Calculated properties

Compound & Symmetry & Case & Method & Remark & Calculated band gap [eV] & experimental value \\
\hline
BeAg2GeTe4 & No. 121 & with the lattice vectors of BeAg2SnTe4 & v2-sregTM & - & 0.00 & - \\
ordered AlSb$_{0.25}$As$_{0.75}$ & P2$_{1}$ & - & HISS & - & 1.00 & - \\
InAl$_{2}$GaBAs$_{5}$ & Cm & - & HSE06 hybrid DFT & - & 1.27 & - \\
ordered Mg$_{0.5}$Cd$_{0.5}$S$_{0.5}$Se$_{0.5}$ & P3m1 & -1.5% equibiaxial strain in (0001), other strain components zero & HSE06 hybrid DFT & - & 2.43 & - \\
zirconium manganese oxide ZrMn$_{2}$O$_{6}$ & P-31m & - & PBEsol+DMFT & not the ground state & 2.23 & - \\
ordered KI$_{0.25}$Cl$_{0.25}$Br$_{0.5}$ & I-4 & +2.25% equibiaxial strain in (001), other strain components zero & GW (G₀W₀@r2SCAN) & - & 6.78 & - \\
calcium aluminum bismuth oxide Ca$_{2}$AlBiO$_{6}$ & R3 & - & DSH & - & 4.64 & - \\
SnHg$_{5}$Se$_{5}$Te & P3m1 & - & HSE06 hybrid DFT & - & 0.00 & - \\
scandium gallium nitride Sc$_{2}$GaN$_{3}$ & C2/c & - & evGW0@r2SCAN & - & 2.02 & - \\
lanthanum yttrium palladium oxide LaY$_{3}$Pd$_{4}$O$_{10}$ & Pm & +1.2% equibiaxial strain in (001) & DFT (PBEsol) & - & 1.19 & - \\
ZrNiCu4 & F-43m & on the lattice of ZrAuCu4 & HSE06 hybrid DFT & - & 0.00 & - \\
orthorhombic LaScO3 & Pnma & +0.8% biaxial strain in the (001) plane & SCAN+rVV10 & - & 4.58 & unstrained LaScO3 (Pnma): band gap = 6.0 eV (onset of optical conductivity) \\
4H-ZnS & P63mc & +1.2% uniaxial strain along [11-20] & DFT-LDA & - & 2.35 & unstrained ZnS (4H, P63mc): band gap = 3.85 eV \\
Ti$_{3}$Cu$_{2}$Al intermetallic & P4/mmm & - & HSE06 hybrid DFT & - & 0.00 & - \\
silver calcium arsenide Ag$_{4}$CaAs$_{2}$ & R-3m & - & vdW-DF-cx & - & 0.00 & - \\
Mg$_{3}$GeTe$_{4}$ & I-42m & - & DFT (PBEsol) & - & 1.01 & - \\